First-principles data

compound  space group  case  theory  remark  computed energy band gap [eV]  measured
hexagonal Ca$_{2}$SbBr  P$\bar{6}$m2  (11$\bar{2}$0) slab, film 5.3 angstroms in thickness  HSE06@PBE  -  2.12  -
hexagonal ordered Hf$_{0.5}$Zr$_{0.5}$N  P$\bar{6}$m2  -  vdW-DF-cx  -  0.00  -
thortveitite-type Mg2As2O7  C2/m  -  PBE+D3(BJ)  -  3.14  -
monoclinic BiCdS$_{2}$I  C2/m  -  PBEsol  -  1.50  -
Ba2TiSnO6  Fm-3m  -  PBEsol0  -  5.30  -
HInO2  Pmn21  (100) surface, 8.2 Å film  HSE06@PBE  -  3.13  HInO2 (Pmn21): optical gap 3.7 eV (at an unstated temperature, by diffuse reflectance, on a powder)
rhombohedral ordered In$_{1.5}$Al$_{0.5}$O$_{3}$  R3  -  PW91  -  1.58  -
rhombohedral ScLaH$_{4}$  R$\bar{3}$m  (11$\bar{2}$0) slab, film 7.3 angstroms in thickness  PW91  -  0.00  -
w-BN  -  (10$\bar{1}$0) slab, film 6.6 angstroms in thickness  r2SCAN  -  4.86  bulk BN (h-BN, P63/mmc): band gap 5.97 eV (approximate)
ordered Sn$_{0.5}$Ge$_{0.5}$S  -  2D form  PBE0@PBE  -  2.06  -
orthorhombic ordered In$_{0.5}$Al$_{0.5}$N  Pna2$_{1}$  (1 0 0) slab, film 5.7 angstroms in thickness  PBEsol  -  1.30  In0.5Al0.5N (alloy, wurtzite, P63mc): optical gap 2.56 eV (film, sputtered on sapphire, degenerate n-type 10^20-10^21 cm-3, Burstein-Moss shifted)
tetragonal MgSnO$_{2}$  P4/nmm  -  PBE+D3  -  1.91  -
α-quartz GeO2  P3221  (0001) surface, 9.6 Å film  HSE06  -  5.12  bulk GeO2 (hexagonal, quartz type, P3121): band gap 6.6 eV
trigonal Sr$_{2}$H$_{3}$I  P$\bar{3}$m1  (11$\bar{2}$0) slab, film 8.5 angstroms in thickness  PBE  -  2.58  -
orthorhombic SnSi$_{4}$Ge$_{2}$C$_{3}$  Imm2  -  PBE  -  0.00  -
monoclinic ordered W$_{0.5}$Mo$_{0.5}$Se$_{2}$  C2/m  2D form, 1-layer  HSE06@PBE  -  2.07  W0.5Mo0.5Se2 (monolayer, P63/mmc): optical gap 1.63 eV (monolayer, 12 K, photoluminescence)
tetragonal NbTaK$_{2}$O$_{6}$  P4/mmm  -  HSE06@PBE  -  3.66  KTa0.5Nb0.5O3 (alloy): band gap 3.6 eV
hexagonal AcN  P6$_{3}$mc  -  r2SCAN  -  0.32  -
cubic ordered BeTe$_{0.75}$Se$_{0.25}$  P$\bar{4}$3m  -  PBE+D3(BJ)+SOC  -  2.01  -
rock-salt SrO  Fm-3m  (001) surface, 13.0 Å film  HSE06@PBE  -  3.81  bulk SrO (Fm-3m): band gap 5.8 eV
Al5As2PSb2  C2  -  HSE06@PBE  -  1.83  -
orthorhombic ordered PdGe$_{0.5}$Si$_{0.5}$  Pmc2$_{1}$  -  LDA (VWN)  -  0.00  -
monoclinic SnHf$_{2}$GeSi$_{2}$N$_{8}$  Pm  -  PBE0@PBE  -  3.46  -
sinoite (Si$_{2}$N$_{2}$O)  -  (0 1 0) slab, film 11.0 angstroms in thickness  HSE06  -  4.61  -
monoclinic Co$_{3}$Se$_{4}$  -  (0 0 1) slab, film 5.3 angstroms in thickness  rSCAN  -  0.00  -
TlAlF4  P4/mmm  -  GW (G₀W₀@PBE)  -  6.87  -
scheelite-type HfGeO$_{4}$  -  -  LDA  -  4.07  -
cubic Li$_{3}$Sb  Fm$\bar{3}$m  (1 1 0) slab, film 13.9 angstroms in thickness  HSEsol  -  1.63  bulk Li3Sb (β, Fm-3m): band gap 1.25 eV
FeSi-type AlPd  -  (0 0 1) slab, film 7.4 angstroms in thickness  PBEsol  -  0.00  -
InScSb$_{4}$Se$_{8}$Br$_{2}$  -  2D form  HSE06  -  1.78  -
rhombohedral AlScSb$_{2}$  R3m  (11$\bar{2}$0) slab, film 4.5 angstroms in thickness  PBE  doubtful: the cells may differ in a second way, such as a distortion that only some of them made, so their differences needn't come from the stated change  0.94  -
zinc-blende BeTe  -  (1 1 0) slab, film 13.9 angstroms in thickness  PBE  -  1.49  bulk BeTe (F-43m): band gap 2.8 eV